Calculations on Mg2SrN2 [P-3m1, No. 164] (uniaxially strained by +0.8% along [11-20]) with HSE06@PBE yield a computed smallest valence-to-conduction band gap at the same k-point of 2.940 eV.
Calculations on VTaN2 [P-6m2, No. 187] with r2SCAN yield a bulk modulus B_0 of 345 GPa.
With RPBE, we obtain for calcium acetylide-I (pressure: 20 GPa) an average volume per atom of 13.2 Å³/atom. Experimentally, CaC2 (P-1) at ambient pressure has a volume of 16.32 Å³/atom (diffraction).
Calculations on Ta3Ti [Cmmm, No. 65] (same cell size and shape as TiMo3) with PBEsol yield a D(E) averaged from about 0.2 eV below to about 0.2 eV above E_F of 1.409 states/eV per atom, a Fermi velocity averaged over the Fermi surface of 3.965 10⁵ m/s, a Drude plasma energy ħω_p averaged over directions of 7.420 eV and a mean ρ_0 × λ over crystal directions of 4.827 10⁻¹⁶ Ω m².
Calculations on ZrHfC2 [P4/mmm, No. 123] (superlattice period 1 + 1) with r2SCAN yield an e-ph resistivity at room temperature (I ∥ ab) of 16.79 micro-ohm cm, a phonon-limited electrical resistivity ρ_c at room temperature of 15.37 micro-ohm cm, a λ_ep of 0.183 and an electronic mean free path at room temperature of 23.17 nm.
Calculations on L12 Zn3Ti with PET-OMAD-S (machine-learned potential) (remark: without LO-TO splitting) yield a highest-frequency Γ mode without LO–TO splitting of 252 cm-1.
Calculations on CaAl2Si2-type Mg2BaAs2 with SCAN (remark: doubtful: it includes the strain energy of another functional's geometry) yield a formation energy from the elements of -1.11 eV atom⁻¹.
Calculations on alpha-Ti [P63/mmc] (-3.6% biaxial strain in the (0001) plane) with LDA yield a lowest optical phonon frequency at Γ (imaginary shown as negative) of 91.68 cm-1.
With r2SCAN, we obtain for rock-salt TiC [Fm-3m] a ρ(300 K) of 11.8 micro-ohm cm. Experiment gives TiC (Fm-3m) a resistivity of 60 μΩ cm (face centered cubic, 293 K).
With PBEsol, we obtain for Sc2BC2 [I4/mmm, No. 139] an e-ph resistivity at room temperature (I ∥ ab) of 25.99 micro-ohm cm, a phonon-limited electrical resistivity ρ_c at room temperature of 11.23 micro-ohm cm, a λ_ep of 0.290 and an electronic mean free path at room temperature of 8.371 nm.
Calculations on rock-salt CaTe [Fm-3m] with PBEsol yield a G_H of 25.64 GPa, a Hill-averaged Young's modulus of 63.58 GPa, an elastic stiffness constant C11 of 94.68 GPa, an elastic stiffness constant C12 of 13.76 GPa, an elastic stiffness constant C44 of 18.73 GPa and a maximum zone-centre phonon frequency ω_max of the modelled cell of 172.1 cm-1.
With PBEsol, we obtain for zinc-blende gallium(III) phosphide [F-43m, No. 216] (+0.8% biaxial strain parallel to (001)) an average volume per atom of 20.3 Å³/atom. Experiment gives unstrained GaP (F-43m) a volume of 20.24 Å³/atom (diffraction).
Calculations on Be3ZnSe4 [P-43m] with LDA yield a bulk modulus B_0 of 81 GPa.
With PBEsol, we obtain for ε-Ti2N [P42/mnm] (+1.2% biaxial strain in the (001) plane) a strain perpendicular to the (001) plane of -0.553 %.
With RPBE, we obtain for Pt2Si [I4/mmm] (at 6 GPa) a lowest optical phonon frequency at Γ (imaginary shown as negative) of 136.2 cm-1.
With PET-OMAD-S (machine-learned potential), we obtain for LaSr [P4/mmm, No. 123] an average volume per atom of 41.3 Å³/atom.